Computed values

At the PET-OMAD-S (machine-learned potential) level, Sc₂Te (I4/mmm, no. 139) shows a V/N of 21.9 Å³/atom. According to PET-OMat-S+D3(BJ) (machine-learned potential), Sb₃AsS₂Se₄ (Cm, no. 8) has a V/N of 24.7 Å³/atom. According to GFN1-xTB (tight binding), α-Si3N4 (P31c) (+1.5% biaxial strain in the (11-20) plane) has a V/N of 11.6 Å³/atom. As measured, unstrained Si3N4 (P31c) has a volume of 10.49 Å³/atom (diffraction). According to PET-OMat-S (machine-learned potential), 2H-SiC (P63mc) (+1.6% uniaxial strain along [1-100]) has a V/N of 10.6 Å³/atom. Measurements on unstrained SiC (P63mc) find a volume of 10.34 Å³/atom (diffraction). At the r2SCAN level, LaYCu₂Si₂ (P-3m1, no. 164) shows a V/N of 20.0 Å³/atom. At the rVV10 level, SrAu₂MgGe (Imm2, no. 44) shows a V/N of 23.2 Å³/atom. At the r2SCAN level, LaLiSTe (R-3m) (-0.75% biaxial strain in the (10-10) plane) shows a V/N of 27.7 Å³/atom. According to OFR2, Ta₅V (P4/mmm, no. 123) (+3% uniaxial strain along [110]) has a V/N of 17.2 Å³/atom. According to HSE06, Cu4Zr2Se5S (Cm) has a V/N of 20.9 Å³/atom. At the SOGGA level, Tl2ZrF6 (P-3m1) (at 2.5 GPa) shows a V/N of 15.8 Å³/atom. According to r²SCAN+D4, ordered Mg₀.₂₅Cd₀.₅Zn₀.₂₅Te (R3m, no. 160) has a V/N of 32.8 Å³/atom. At the PBEsol level, ordered Mg₀.₂₅Zn₀.₂₅Cd₀.₅S₀.₇₅Se₀.₂₅ (Cm, no. 8) shows a V/N of 23.5 Å³/atom. At the r2SCAN level, Zn₃Ge (Pm-3m, no. 221) shows a V/N of 15.6 Å³/atom. According to SevenNet-l3i5 (machine-learned potential), LaYRu₂Co₂B₄ (C222, no. 21) has a V/N of 13.8 Å³/atom. At the HSE03+SOC level, calcium pyrotantalate (Ca₂Ta₂O₇) (C2/m, no. 12) shows a V/N of 16.1 Å³/atom. When Ca2Ta2O7 (Fd-3m) is measured, the volume is 12.67 Å³/atom (diffraction). According to HSE06, Nb3Mo3AgAl (R3) has a V/N of 16.3 Å³/atom. According to HSE06, Na₃Sr₃AsSb₂ (P-62m, no. 189) (at 6 GPa) has a V/N of 26.5 Å³/atom. At the r²SCAN-L level, PtCuAl (P-3m1, no. 164) shows a V/N of 13.9 Å³/atom. At the optB86b-vdW level, AgCuZn₂ (Pmmn, no. 59) shows a V/N of 14.3 Å³/atom. At the PET-OMat-S (machine-learned potential) level, YScAlN₃ (P3m1, no. 156) (+2% uniaxial strain along [0001]) shows a V/N of 11.7 Å³/atom. At the r²SCAN+D3(BJ) level, CuO₂F₆ (P-1, no. 2) (at 1 GPa) shows a V/N of 11.4 Å³/atom. According to r2SCAN, zircon-type lanthanum vanadate has a V/N of 15.2 Å³/atom. When LaVO4 (P21/c) is measured, the volume is 13.91 Å³/atom (diffraction). At the HSE03 level, SrNi (P6₃/mmc, no. 194) shows a V/N of 25.2 Å³/atom. According to optB88-vdW, gamma-titanium aluminide (-1% uniaxial strain along [001]) has a V/N of 16.3 Å³/atom. According to PET-OMat-S (machine-learned potential), NaGeO₆I (P312, no. 149) has a V/N of 13.2 Å³/atom. At the PET-OMAD-S (machine-learned potential) level, rock-salt magnesium oxide shows a V/N of 9.4 Å³/atom. Experiment gives it a volume of 9.34 Å³/atom (diffraction). At the r2SCAN level, HfAg₂In (F-43m, no. 216) shows a V/N of 19.2 Å³/atom. At the rSCAN level, CdSiF6 (Fm-3m) (at 16 GPa) shows a V/N of 13.1 Å³/atom. At the PBEsol level, RbLiCdS₂ (I-4m2, no. 119) shows a V/N of 23.5 Å³/atom. At the PBEsol level, NaTaF6 (Fm-3m) shows a V/N of 18.5 Å³/atom. At the r²SCAN+D3(BJ) level, Zn3InGaO6 (R3m) shows a V/N of 11.6 Å³/atom. At the PBEsol level, B₂AsP (P3m1, no. 156) (1 + 1 superlattice) shows a V/N of 12.6 Å³/atom.